Compound; Space group; Functional; Cell volume per atom [Å^3/atom]; experiment
ZrFe2SiC; Cmcm; r²SCAN; 12.5; -
ZnIn3; P4/mmm; r²SCAN; 23.3; -
BaAu2In2; Pnma; r²SCAN; 26.2; volume = 25.51 Å³/atom (293 K, diffraction)
PtAuGa4; P4/mmm; r²SCAN; 18.1; -
Sr2Au3Ga; Fmmm; r²SCAN; 25.4; -
MgPt7Sb2P2; I4/mmm; r²SCAN; 18.3; -
Rb2K2ZnSb2; R-3m; r²SCAN+rVV10; 44.4; -
Hf4Bi2AsP; P-3m1; r²SCAN; 21.8; -
SrPbI4; P2/m; r²SCAN+rVV10; 43.8; -
Sc2O2Se; I4/mmm; r²SCAN; 14.8; -
C11H16Cl3N5Pd; P-1; r²SCAN+rVV10; 10.1; -
CeAg2Ge2; I4/mmm; r²SCAN; 20.5; volume = 20.30 Å³/atom (diffraction)
Zr3FeAu; Fmmm; r²SCAN; 19.8; -
La5MgIn4; P4/mmm; r²SCAN; 31.2; -
La2Y3In; Cmmm; r²SCAN; 32.8; -
Nb2Au2Al; Cmmm; r²SCAN; 17.1; -